DFT results

LDA gives the B2 IrAl (1 1 0) surface (Pm-3m, #221) (14.8 Å thick film) (remark: doubtful: it includes the strain energy of another functional's geometry) a surface energy of 2.1 J m⁻².
HSE06@PBE gives a neutral selenium vacancy defect (VSe) in a sheet of Sb2Se2Te (35 atoms/cell) an IP of 5.1 eV.
As measured, MnB2 (P6/mmm) has an ordered moment of 2.6 μB (for Mn, 77 K). r2SCAN+rVV10 predicts that MnB2 (manganese diboride) (P6/mmm, #191) (remark: not the ground state) has an electronic density of states near the Fermi level (within about 0.4 eV) of 0.410 states/eV per atom, a spin polarization ratio near the Fermi energy of 37.68 % and a maximum atom-resolved spin moment of 2.744 μB.
PBE predicts that a cadmium-for-gallium substitution (CdGa) in CuAu-I ordered In0.5Ga0.5As (1-in-8 replacement) has a calculated energy separation between the highest filled and lowest empty states of 0.000 eV.
Experimentally, BaZr0.5Ti0.5O3 (alloy, Pm-3m) has a band gap of 3.3 eV (diffuse reflectance). r2SCAN0 gives ordered BaZr0.5Ti0.5O3 (Fm-3m, #225) a calculated energy band gap of 4.9 eV.
PBEsol gives a neutral phosphorus antisite on the bromine site (PBr) in a sheet of Ge2PBr (with +2% equibiaxial in-plane strain applied to a 32-atom cell) (remark: doubtful) an IP of 5.4 eV.
PBEsol predicts that the (110) surface of Ge2Sb2Te5 (P-1) (10.1 Å film) has a mean distance to the closest neighbouring atom of 2.798 Å, a distance between the top and bottom atomic planes of the slab of 9.104 Å and a minimum nearest-neighbour distance of 2.715 Å.
As measured, undoped LiF (Fm-3m) has a band gap of 14.2 eV (bulk). LDA predicts that a neutral Li vacancy in LiF (I4/mmm) (under +0.5% of biaxial strain in the (001) plane, 32-atom cell) has a calculated width of the largest electronic gap close to EF of 8.562 eV and a calculated energy separation between the highest filled and lowest empty states of 0.000 eV.
SCAN gives a neutral molybdenum vacancy defect (VMo) in Nb3MoN4 (Pmm2, #25) (32-atom cell, μi = μi(pure element)) (remark: doubtful: it includes the strain energy of another functional's geometry) an E_f of 0.8 eV.
r2SCAN+rVV10 predicts that a neutral carbon self-interstitial (C_i) in Nb2CSn MAX phase (P63/mmc, #194) (32-atom cell, μi = μi(pure element)) (remark: doubtful: it includes the strain energy of another functional's geometry) has an E_f of 3.3 eV.
PET-OMat-S+D3(BJ) (machine-learned potential) predicts that SnPtS2Se2 (C2/m, #12) has a K0 of 39 GPa.
r2SCAN gives LuAlB4 (Cmmm, #65) a formation enthalpy of -0.5 eV per atom.
HSE06 gives the (100) surface of Ga4AlSb5 (Imm2) (4.3 Å film) an IP of 5.3 eV.
Measurements on undoped SnS2 (4-layer polytype, P63mc) find a band gap of 2.22 eV (optical absorption). HSE06@PBE gives a neutral S vacancy (site 1 of 2) in 4H-SnS2 (P63mc) (24-atom cell) a calculated width of the largest electronic gap close to EF of 1.090 eV and a calculated energy separation between the highest filled and lowest empty states of 1.090 eV.
r2SCAN gives the RuNi2Si6 (1 0 0) surface (I4/mmm, #139) (5.8 Å thick film) an electronic density of states near the Fermi level (within about 0.2 eV) of 0.426 states/eV per atom.
r2SCAN+D3(BJ) gives the (110) surface of chalcopyrite CuAlS2 (I-42d) (5.7 Å film) an IP of 5.9 eV.